Compound  Space group  System  Method  Remark  Result  lab value
orthorhombic BaLaAlTiO6  Pmmm, no. 47  -  DFT-r2SCAN  -  bulk modulus 192 GPa  -
RbAgMgSnO4  P21/c  -  DFT-r2SCAN  -  shear modulus 43 GPa; Young's modulus 114 GPa  -
triclinic Y2Hf5O13  P1, no. 1  -  DFT-r2SCAN  -  formation energy -3.79 eV/atom  -
orthorhombic MnP  Pnma  (111) surface  DFT-r2SCAN  -  work function 4.11 eV  -
TlYZnS3  Cmcm  -  DFT-HSE06  -  calculated band gap 3.12 eV  -
monoclinic ordered RbCuTe0.5S0.5  P2_1/m, no. 11  Ni_{Cu}  the study of a defect (r²SCAN, against HSE06's band edges)  -  defect's formation energy in mid-gap, under the growth that favours it 0.77 eV  -
monoclinic NaMg2Al2PTe4  P2_1, no. 4  -  DFT-r2SCAN  -  formation energy -0.84 eV/atom  -
rhombohedral Ca7Zn8Os(CO3)16  R-3, no. 148  -  the study of doping limits (r²SCAN, against HSE06's band edges)  -  n-type doping limit below the conduction-band bottom 3.98 eV  -
monoclinic YHf2ZrN4  P2_1/m, no. 11  -  DFT-r2SCAN  -  formation energy -1.94 eV/atom  -
rhombohedral Mg3IrO6  R-3, no. 148  -  DFT-r2SCAN  -  shear modulus 70 GPa; Young's modulus 180 GPa  -
AcI3  P63/m  -  r²SCAN+rVV10  -  density 6.03 g/cm³; energy above competing phases -307 meV/atom; cohesive energy 3.89 eV/atom  -
rhombohedral MoO3  R3, no. 146  -  r²SCAN+U  -  formation energy -1.87 eV/atom  MoO3 (Pnma): formation enthalpy -745.3 kJ/mol (298 K, Kubaschewski thermochemical tables)
tetragonal Mn2Fe2BSb2  I4/m, no. 87  -  DFT-r2SCAN  -  density 7.67 g/cm³; cohesive energy 3.96 eV/atom; states at Fermi level 0.489 per eV per atom  -
orthorhombic NaSr4Ir12B12  F222, no. 22  -  DFT-r2SCAN  -  volume 15.4 Å³/atom  -
orthorhombic Ti5Ge4  Pnma, no. 62  (021) slab  DFT-PBEsol  -  work function 4.14 eV  -
orthorhombic Ta5B2C4  Immm, no. 71  -  DFT-r2SCAN  -  net magnetic moment 0.00 μB/atom  -
monoclinic ordered AgAlSe0.5S1.5  C2, no. 5  (001) slab  r²SCAN+rVV10  from the mean of two faces 0.4 eV apart  semilocal electron affinity 3.89 eV; semilocal ionisation energy 6.19 eV  -
rhombohedral Gd2VO2Se2  R-3m, no. 166  v_{V}^{0}, at the V-rich extreme  DFT-r2SCAN  -  formation energy 1.88 eV  -
Fe5Co4  I4/mmm  interstitial H  DFT-r2SCAN  -  binding energy of one added H atom -0.48 eV; volume that one added H atom takes up 2.7 Å³  -
monoclinic Lu15CuTi16O56  C2/m, no. 12  -  DFT-r2SCAN  -  formation energy -3.48 eV/atom  -
orthorhombic Ac4Be3O9  Amm2, no. 38  -  DFT-r2SCAN  -  formation energy -3.28 eV/atom  -
monoclinic CuIn2Al2F15  P2_1/c, no. 14  -  r²SCAN+rVV10  -  bulk modulus 40 GPa  -
Mg2Ag3Ga  Cmmm  -  DFT-r2SCAN  -  net magnetic moment 0.00 μB/atom  -
BaSrC3  P-1  -  DFT-r2SCAN  -  net magnetic moment 0.00 μB/atom  -
tetragonal LiZr2Nb2Ge2O  P4/nmm, no. 129  -  DFT-PBEsol  -  formation energy -1.14 eV/atom  -
monoclinic CsMg4B3N6  P2_1/c, no. 14  -  DFT-HSE06  -  calculated least direct gap 3.77 eV  -
tetragonal Rh2TiIn  P4/mmm, no. 123  -  DFT-r2SCAN  -  formation energy -0.67 eV/atom  -
cubic Ba3BiAs3  P2_13, no. 198  -  r²SCAN+rVV10  -  bulk modulus 33 GPa  -
orthorhombic LaCoC2  Amm2, no. 38  -  DFT-r2SCAN  -  net magnetic moment 0.00 μB/atom  -
orthorhombic Rh3GaSb  Pnma, no. 62  -  DFT-r2SCAN  -  density 10.22 g/cm³; energy above competing phases 74 meV/atom; cohesive energy 4.76 eV/atom; states at Fermi level 0.46 per eV per atom  -
rhombohedral Co3SeS  R3, no. 146  -  DFT-r2SCAN  -  density 6.30 g/cm³; energy above competing phases 225 meV/atom; cohesive energy 4.03 eV/atom  -
trigonal Zr4Hg2C3  P-3m1, no. 164  (0001) slab  DFT-r2SCAN  -  surface energy 0.97 J/m2  -